DFT results

Ni3Sn-type LaAl3 (P63/mmc) by r2SCAN meta-GGA => bulk modulus B 65 GPa [experimental value: bulk modulus = 63 GPa (high-pressure equation of state)]
RuAl2 (Fddd) by r2SCAN meta-GGA => bulk modulus B 184 GPa
Cu3V2O8 (P-1) by HSE06 hybrid DFT => calculated smallest valence-to-conduction band separation at the same k-point 3.48 eV, density 4.21 g/cm3, energy above the lowest-energy combination of other phases 6 meV atom⁻¹ [experimental value: density = 4.5 g/cm³ (mcbirneyite, calculated from X-ray cell)]
Mg4HgS5 (R3m) by HSE06 hybrid DFT => ΔE_f -1.3 eV atom⁻¹
Sb2Si3O9 (P63/m) by HSE06 hybrid DFT => calculated bandgap 5.5 eV
Rb2SiAs2 (Ibam) by r2SCAN meta-GGA => density 3.57 g/cm3, energy above the lowest-energy combination of other phases -96 meV atom⁻¹, cohesive energy E_c 2.96 eV atom⁻¹
Mn4As3 (C2/m), (10-1) surface by r2SCAN meta-GGA => surface energy σ 0.9 J/m^2
Ruddlesden–Popper Sr3V2O7 (I4/mmm) by r2SCAN meta-GGA (remark: the magnetic order is undecided) => site magnetic moment (max.) 0.81 Bohr magnetons, μ_0M_s 0.16 T, absolute DOS spin polarization at E_F 100 %, energy by which FM order is favored over the best competing order 0.0 meV per magnetic atom
Ni2FeSbO6 (R3) by derived from the RPA on the spins' coupling (on r²SCAN+U's orbitals) => ΔE_RPA = E(FM) − E(lowest antiparallel order) 26 meV per magnetic atom
ordered GaSb0.75P0.25 (P-43m) by r²SCAN+rVV10 => ΔE_f -0.2 eV atom⁻¹
CaGeTe2 (R-3m), light: 638, lifetime: 1, gap: HSE06, bands: semilocal by HSE06, with r²SCAN's spin-orbit correction => calculated bandgap of the PV cell absorber 1.86 eV
K2PdAs2 (Cmcm) by r2SCAN meta-GGA => cell volume per atom 28 Å3/atom
Mg6SeS5 (C2/m) by r2SCAN meta-GGA => calculated bandgap 3.2 eV
Sn3Se3S (P21/m) by r2SCAN meta-GGA => net spin moment 0.0 μB per atom
Cd2Sn2As3P (C2) by r²SCAN+rVV10 => bulk modulus B 60 GPa
AgO (P21/c) by HSE06 hybrid DFT => Heyd–Scuseria–Ernzerhof (HSE06) bulk modulus B 64.4 GPa, HSE06 shear modulus G 24 GPa, elastic modulus E at the HSE06 level 64 GPa
Ti2CuSb3 (P-4m2) by r2SCAN meta-GGA => calculated bandgap 0.0 eV
Li3FeSi2O7 (P63) by r2SCAN meta-GGA => site magnetic moment (max.) 4.01 Bohr magnetons, μ_0M_s 0.14 T, energy by which FM order is favored over the best competing order -7 meV per magnetic atom
Fe3GaSn2 (P6/mmm), (0001) surface by r2SCAN meta-GGA => surface energy σ 1.2 J/m^2
Na2Se (P63/mmc) by r2SCAN meta-GGA => calculated bandgap 1.9 eV
Mg5Ta3N8 (R-3m) by r2SCAN meta-GGA => cell volume per atom 10 Å3/atom
MnSc2O4 (Fd-3m) by r²SCAN+U => net spin moment 0.0 μB per atom
Mn4C (Pm-3m) by r2SCAN meta-GGA => density 6.02 g/cm3, energy above the lowest-energy combination of other phases -29 meV atom⁻¹, cohesive energy E_c 4.18 eV atom⁻¹, density of states at the Fermi energy 0.42 per eV per atom
BaNi2(AsO4)2 (R-3), (0001) surface by r²SCAN+U => surface energy σ 0.6 J/m^2
Cd2ZnSe2S (Cmc21) by G₀W₀@HSE06 => lowest direct QP gap from one-shot GW starting from HSE06 2.48 eV, excess of the smallest direct quasiparticle bandgap over the fundamental one in one-shot GW from HSE06 0.00 eV
BaSrBiSbO6 (R3) by HSE06 hybrid DFT (remark: with spin-orbit coupling) => energy above the lowest-energy combination of other phases 51 meV atom⁻¹
Zr6PtSb2 (P-62m), (20-21) surface by r2SCAN meta-GGA => surface energy σ 1.7 J/m^2
Sc2Ni2Pb (Cmmm), compare: mixture by PBEsol against the same mixture relaxed again => PBEsol decomposition energy ΔE_decomp (compound minus competing-phase mixture) -1 meV atom⁻¹
Fe2Ni3 (C2/m) by r2SCAN meta-GGA => G 74 GPa, modulus of elasticity in tension 198 GPa
Pt3PbSnSe2 (R-3m), no spin by r²SCAN+rVV10 => cell volume per atom 22 Å3/atom
Cu2V2O7 (P-1) by r²SCAN+U => site magnetic moment (max.) 0.72 Bohr magnetons, μ_0M_s 0.00 T, energy by which FM order is favored over the best competing order -4 meV per magnetic atom [experimental value: Cu2V2O7 (Fdd2): ordered moment = 0.93 μB (for Cu, neutron diffraction)]
LiBaAgAs2 (I-4m2) by HSE06 with spin-orbit coupling => calculated bandgap 0.0 eV